Simulation summary

Mg3ZnC4N8 [R-3m] / GW (G0W0@HSE06) / calculated band gap: 5.22 eV
PtAl3 [Pnma], (100) surface, 13.7 Å film / r2SCAN / calculated band gap: 0.00 eV
La2InGa [Fm-3m], (110) surface, 8.1 Å film / HSE12 / calculated band gap: 0.00 eV
La3Fe2B2N3 [I4/mmm] / LDA / calculated band gap: 0.00 eV
Ti₃InAl₂ [P4/mmm, no. 123] / HSE06 / calculated band gap: 0.00 eV
NpTe [Fm3̄m, no. 225], (110) slab, 6.5 Å thick / r2SCAN+SOC / calculated band gap: 0.00 eV
Nb₂O₅ [Pmmn, no. 59] / DSH / calculated band gap: 4.82 eV [measured: Nb2O5 (phase not stated): band gap 3.4 eV (approximate)]
KFeGaH₆ [C2, no. 5] / DD-RSH-CAM / calculated band gap: 4.55 eV
RbKC₂ [Pnma, no. 62], (010) slab, 5.7 Å thick / r2SCAN+D3(BJ)-ATM / calculated band gap: 3.02 eV
MnTiF₆ [Fm3̄m, no. 225] / r2SCAN / calculated band gap: 1.73 eV
AgBiSb₂Te₄ [I4/mmm, no. 139] / OFR2 / calculated band gap: 0.00 eV
Hg2SeTe [Pmn21] / LDA / calculated band gap: 0.00 eV
In₆N₃PAs₂ [P31m, no. 157], (101̄0) slab, 5.8 Å thick / HSE06 / calculated band gap: 1.06 eV
Hf4Cu11Ni [Cm] / HSE06 / calculated band gap: 0.00 eV
ZrTi₆SnSi₃ [R3m, no. 160] / r2SCAN / calculated band gap: 0.00 eV
LiBa₃SrBi₃O₁₂ [R3̄m, no. 166] / TASK / calculated band gap: 1.51 eV
Mg₂ZrTiO₆ [R3, no. 146] / B3LYP / calculated band gap: 5.39 eV
Sn₅GeSe₁₂ [C2, no. 5] / HSE06 / calculated band gap: 2.32 eV
Cu₂Ni₃Ge₂ [R3̄m, no. 166], (0001) slab, 12.3 Å thick / HSE12s / calculated band gap: 0.00 eV
TaPd2 [I4/mmm], (001) surface, 8.4 Å film / HSEsol / calculated band gap: 0.00 eV
Zn₃Se₂Te [P6₃mc, no. 186], (101̄0) slab, 3.5 Å thick / HSE06 / calculated band gap: 2.87 eV
La2BiTe [I41/amd], (101) surface, 11.6 Å film / HISS / calculated band gap: 0.00 eV
HfPdSi [P21/m], (010) surface, 5.8 Å film / HSE12s / calculated band gap: 0.00 eV
Ta₂Mo [I4/mmm, no. 139], (110) slab, 6.8 Å thick / r2SCAN+SOC / calculated band gap: 0.00 eV
scheelite GdVO₄, (001) slab, 8.5 Å thick / HSE06 / calculated band gap: 4.31 eV
ZrTiO₄ [P4̄2₁m, no. 113] / PBEsol / calculated band gap: 2.36 eV [measured: ZrTiO4 (alloy, Pbcn): band gap 3.65 eV (diffuse reflectance at room temperature)]
MgZnS₂ [P3m1, no. 156], (112̄0) slab, 3.9 Å thick / HSE12 / calculated band gap: 4.79 eV
Cs₂TaBrCl₃I₂ [Fmm2, no. 42] / HSE12s (remark: doubtful: a missing or small moment may come from starting with too little spin, or none) / calculated band gap: 0.00 eV
Hf2Nb2Zn [I4/mmm], (110) surface, 9.4 Å film / HSEsol / calculated band gap: 0.00 eV
Ca₂ZnNAs [P2₁/m, no. 11], (010) slab, 5.7 Å thick / HSE06 / calculated band gap: 1.59 eV
Ag₂H₂F₅ [Immm, no. 71], (010) slab, 9.6 Å thick / HSE06 / calculated band gap: 0.00 eV
La₂Pt₆Zn, (0001) slab, ~12 Å thick, indexed on the ordered crystal's axes, outermost Pt replaced by Pd / vdW-DF-cx / calculated band gap: 0.00 eV